| formula | symmetry | system | theory | remark | result | measured |
|---|---|---|---|---|---|---|
| monoclinic InGaP2 | Pm | neutral Ga-on-In antisite defect (site 1 of 3), 24-atom supercell, elemental reference states | optB88-vdW | doubtful: it includes the strain energy of another functional's geometry | ΔEf -0.6 eV | - |
| MnP-type NiSi(100) surface | - | film thickness 7.7 Å | r2SCAN+rVV10 | doubtful: it includes the strain energy of another functional's geometry | surface energy γ 2.6 J/m2 | - |
| triclinic Fe3Al2Si3(010) surface | P-1 | film thickness 11.8 Å | DFT-PBEsol | - | surface energy γ 2.1 J/m2 | - |
| hexagonal MoVS2Se2 | P-6m2 | S-site Cl, 25% Cl doping | DFT (LDA) | - | near-Fermi-level density of states (DOS, window half-width ≈ 0.4 eV) 0.337 states/eV per atom; total magnetic moment per cell 0.001 μB; maximum local spin moment 0.001 μB | - |
| monoclinic SnGe | C2/m | - | PET-OMat-S (machine-learned potential) | - | mean atomic volume 24 Å3/atom | - |
| LaY2AlO6 | R3 | Bi substituting for Y (site 1 of 2), 1 in 6 | DFT-PBE | doubtful: it includes the strain energy of another functional's geometry | ΔE_sub 6.6 eV | - |
| Bi2Sb2S3Te3 | - | neutral Te vacancy (site 1 of 3) in a sheet, 20-site supercell | DFT-PBE | doubtful | valence band maximum below the vacuum level 5.6 eV | - |
| scheelite-type CaMoO4 | - | O-site N, 12.5% N doping | HSE06@PBE | - | calculated largest energy gap near the Fermi level 2.233 eV; calculated occupied-unoccupied gap 1.712 eV; total magnetic moment per cell 1 μB; maximum local spin moment 0.252 μB | undoped CaMoO4 (tetragonal scheelite, I41/a): band gap 3.79 eV (powder, UV-vis diffuse reflectance) |
| monoclinic Ge3Si8P | Cm | pair in the close arrangement | DFT-PBE | - | unit-cell parameter a 13.66 Å; length of lattice vector b 7.846 Å; c-axis lattice parameter 11.62 Å; d_min(P–P) 2.573 Å | - |
| monoclinic Hf2ZrS2Se4 | Cm | 2D form, 2L | rev-vdW-DF2 | - | conduction band minimum below the vacuum level 5.4 eV | - |
| trigonal Cu2Al3 | P-3m1 | - | PET-MAD-S 1.6 (machine-learned potential) | - | mean atomic volume 15 Å3/atom | - |
| monoclinic ZrSn2GeSi2N8 | Pm | - | PET-OMat-S (machine-learned potential) | doubtful: the cell and its end members may not have kept one structure | mixing enthalpy with respect to Pm Sn3GeSi2N8 and Pm Zr3GeSi2N8 12.33 meV atom⁻¹ | - |
| orthorhombic Si3C2Ge | Pmm2 | neutral Si vacancy (site 3 of 4), 24-site supercell | DFT-PBE | - | near-Fermi-level density of states (DOS, window half-width ≈ 0.4 eV) 0.183 states/eV per atom | - |
| tetragonal CePrH6 | P4/mmm | - | DFT-PBE | - | unit-cell parameter a 3.828 Å; c-axis lattice parameter 5.403 Å; ρ 6.021 g/cc; mean distance to the closest neighbouring atom 2.337 Å; average distance between Ce and its 8 nearest neighbours 2.331 Å | - |
| cubic CuCo2S4 | Fd-3m | - | MS2 | - | near-Fermi-level density of states (DOS, window half-width ≈ 0.4 eV) 0.410 states/eV per atom | - |
| orthorhombic CoPt2Ni(110) surface | Pmmm | film thickness 6.4 Å | BLYP | - | near-Fermi-level density of states (DOS, window half-width ≈ 0.2 eV) 1.315 states/eV per atom; spin polarization P close to the Fermi level -64.66 %; maximum local spin moment 1.954 μB | - |